formula & symmetry & system & theory & remark & result & expt. \\
\hline
NbCsO$_{3}$ & P4mm & - & GGA-PBEsol & without LO-TO splitting & top optical phonon 857 cm-1 & - \\
Mg$_{3}$BAsO$_{3}$ & P6$_{3}$/mmc & - & PET-OMAD-S+D3(BJ) (machine-learned potential) & - & volume 13 Å³/atom & - \\
NiPd$_{2}$Sc$_{3}$ & P4/mmm & - & r²SCAN & - & energy of formation -0.8 eV/atom & - \\
akimotoite (MgSiO$_{3}$) & R$\bar{3}$ & applied [11$\bar{2}$0]–[0001] shear of +2.25% & HSE & - & calculated band gap 8.2 eV & unstrained MgSiO3 (enstatite, Pbca): band gap = 8.8 eV (300 K, normal-incidence specular reflectance) \\
V$_{6}$B$_{3}$C & Amm2 & - & MACE-MPA-0 (machine-learned potential) & - & volume 10 Å³/atom & - \\
PtTa$_{5}$ & C2/m & +0.75% (100) biaxial strain & EAM (force field) & - & energy relative to the unstrained cell 1.183 meV/atom; mean in-plane stress, positive in tension 1.415 GPa & - \\
PdCo$_{3}$Ni$_{2}$ & P$\bar{6}$m2 & -0.5% (11$\bar{2}$0) biaxial strain & r2SCAN+rVV10 & - & calculated band gap 0.0 eV & - \\
NiCo2Ga3 & P4/mmm & - & HSE & - & energy of formation -0.2 eV/atom & - \\
Sc$_{2}$S$_{2}$Se & Immm & -1% [001] uniaxial strain & r²SCAN & - & longest distance from Sc to its first shell of neighbours 2.695 Å; mean transverse strain 0.169 % & - \\
RbTaO3 & Pm-3m & - & GGA-PBEsol & - & mean electronic relative permittivity 5.828; long-wavelength refractive index (mean over directions) 2.414; birefringence (extraordinary less ordinary index) 0.000 & - \\
MgAg2Al2 & C2/m & - & PET-MAD-S 1.6 (machine-learned potential) & without LO-TO splitting & top optical phonon 345 cm-1 & - \\
InAlNi$_{8}$Sc$_{2}$ & Immm & - & HSE12s & - & volume 14 Å³/atom & - \\
Ta6Mn4CoPd & I4/mmm & - & PET-OMat-S (machine-learned potential) & - & shear modulus (Hill average) 67.79 GPa; Young's modulus (Hill average) 184.2 GPa; elastic constant C11 307.1 GPa; elastic constant C12 176.1 GPa; elastic constant C13 182.2 GPa; elastic constant C33 265.5 GPa & - \\
CdK$_{2}$SiTe$_{4}$ & I$\bar{4}$2m & - & GGA-PBEsol & - & volume 32 Å³/atom & - \\
SnGe$_{3}$SeTe$_{3}$ & Pm & -1% (001) biaxial strain & HISS & - & calculated smallest direct gap 0.952 eV & - \\
In$_{2}$C$_{3}$N$_{6}$ & C2/m & - & rVV10 & - & volume 12 Å³/atom & - \\
Au$_{5}$Co & Cmmm & - & SevenNet-l3i5 (machine-learned potential) & not the ground state; doubtful: it relaxed to a cell whose proportions differ from the given one's by over 8% & volume 17 Å³/atom & - \\
PtMo$_{2}$W & P4$_{2}$/mmc & - & SCAN+rVV10 & - & density of states within about 0.2 eV of the Fermi level 0.933 states/eV per atom & - \\
ZrNbAl4 & F-43m & -0.5% biaxial strain in the (001) plane & PET-OMat-S (machine-learned potential) & - & lowest optical phonon at the zone centre (negative if imaginary) 136.2 cm⁻¹ & - \\
In$_{2}$Te & R$\bar{3}$m & - & BLYP & - & volume 42 Å³/atom & - \\
CdBaO$_{2}$ & R$\bar{3}$m & - & PBE0 & - & calculated smallest direct gap 4.291 eV & - \\
HfZrV2Ge2 & I4mm & - & GGA-PBEsol & - & density of states within about 0.2 eV of the Fermi level 0.543 states/eV per atom; shear modulus (Hill average) 80.01 GPa; Young's modulus (Hill average) 206.3 GPa; elastic constant C11 211.5 GPa; elastic constant C12 165.9 GPa; elastic constant C13 100.8 GPa & - \\
Rh$_{2}$TaB$_{4}$ & Immm & -0.75% [001] uniaxial strain & SevenNet-0 (machine-learned potential) & doubtful: it relaxed to a cell whose proportions differ from the given one's by over 8% & energy relative to the unstrained cell 0.306 meV/atom; uniaxial stress, positive in tension -1.358 GPa & - \\
Al$_{2}$Pt$_{4}$HfY & P$\bar{6}$m2 & - & SCAN & doubtful: it includes the strain energy of another functional's geometry & energy of formation -1.4 eV/atom & - \\
NbTe$_{2}$ & P6$_{3}$/mmc & - & rVV10 & - & volume 28 Å³/atom & NbTe2 (C2/m): volume = 26.20 Å³/atom (diffraction) \\
LaSe$_{2}$ & C2/m & - & HSE & - & volume 30 Å³/atom & - \\
PdRhYLa & Amm2 & - & GGA-PBEsol & - & energy of formation -0.8 eV/atom & - \\
Sn$_{2}$Ag & R$\bar{3}$m & - & HSE & - & calculated band gap 0.0 eV & - \\
Al$_{2}$NP & Pmn2$_{1}$ & lattice parameters set to Ga$_{2}$NP values & HSE & - & calculated band gap 1.0 eV & - \\
La$_{6}$Sb$_{2}$Se$_{3}$S & C2 & - & GGA-PBEsol & - & bulk modulus 70 GPa & - \\
Sr2AuAs & R3m & - & MACE-MPA-0 (machine-learned potential) & - & elastic Debye temperature 155.6 K & - \\
CsKTe & P4/nmm & - & PET-OMAD-S+D3(BJ) (machine-learned potential) & - & bulk modulus 16 GPa & - \\